At the r²SCAN+rVV10 level, the (001) surface plane of Ag2Ga2TeSe3 (space group C2, #5) shows a specific surface energy of 0.5 J/m^2.

When Cu2GeS3 (Cc) is measured, the band gap is 1.59 eV (exciton photoluminescence). According to HSE06 hybrid DFT, copper germanium sulphide (Cu2GeS3) (space group Imm2, #44) has a computed energy gap of 0.7 eV.

According to r2SCAN meta-GGA, Ca2InSbO6 (space group P2_1/c, #14) has a formation enthalpy of -2.4 eV atom⁻¹.

According to r2SCAN meta-GGA, W3Mo intermetallic (space group Fm-3m, #225) has an rms Fermi velocity of 8.76 10⁵ m/s, a plasma frequency ωp along a of 7.19 eV, an ωp (E ∥ b) of 7.19 eV and an intraband plasma frequency for c-axis polarisation of 7.19 eV.

According to r²SCAN+rVV10, Ca3YTi4O12 (space group Pm) has a computed energy gap of 0.0 eV.

At the r2SCAN meta-GGA level, Ce2OsSi3 (space group Fmmm) (remark: the magnetic order is undecided) shows a magnetization M of 0.0 μB/atom.

At the r2SCAN meta-GGA level, the (310) surface plane of A15 V3Ni shows a specific surface energy of 2.9 J/m^2.

According to HSE06 with spin-orbit coupling where it matters, averaged at 300 K, over all directions, Ag2CdSnSeS3 (space group Pc, #7) (carriers: holes) has a HSE06 mean hole effective mass mh* of 1.12 m₀.

At the r²SCAN+rVV10 level, Na3VOS3 (space group Pnma, #62) shows a computed energy gap of 2.1 eV.

At the r²SCAN+U, with HSE06's ε∞ level, the iron indium titanium oxide FeIn3Ti2O10 (space group P2_1, #4) shows a highest zone-centre vibrational frequency including the LO shift of 858 cm^-1.

At the r2SCAN meta-GGA level, the terbium thorium nitride Tb3ThN4 (space group Cmmm, #65) shows a crystallographic density Dx of 10.20 g/cc, a decomposition energy ΔEd (compound minus competing phases) of 9 meV atom⁻¹ and a D(EF) of 0.17 per eV per atom.

According to Boltzmann equation in r²SCAN+U, with Mg's mass set to 87.6, Ba2MgCoV2F14 (space group C2/c, #15) (temperature: 300, mass of: Mg, mass: 87.6) has a mean relative phonon linewidth at 300 K (BTE, r2SCAN+U, one element's mass changed) of 7.18 %, a relative coherence contribution to the lattice thermal conductivity at 300 K (BTE, r2SCAN+U, mass of one element modified) of 60.60 %, a ratio of four-phonon to total scattering for heat-transporting modes at T = 300 K in an r2SCAN+U BTE calculation with the mass of one atomic species altered of 15.0 % and a phonon MFP at 50% κL accumulation at 300 K from the r2SCAN+U BTE with the atomic mass of one element modified of 2.8 nm.

According to r²SCAN+rVV10, Sc4AsTe3 (space group Cmmm, #65) has a rigidity modulus of 43 GPa and an elastic modulus (E) of 107 GPa.

At the r2SCAN meta-GGA level, the (411) surface plane of Zr4Ga5 intermetallic (space group I4/mmm, #139) shows a WF of 3.9 eV.

Experimentally, Nb (Im-3m) has a shear modulus of 37 GPa and a Young's modulus of 103 GPa. At the r2SCAN meta-GGA level, niobium metal (Nb) (space group Im-3m, #229) shows a rigidity modulus of 24 GPa and an elastic modulus (E) of 69 GPa.

According to r2SCAN meta-GGA, the lanthanum mercury sulfide La2HgS4 (space group C2/m, #12) has a magnetization M of 0.0 μB/atom.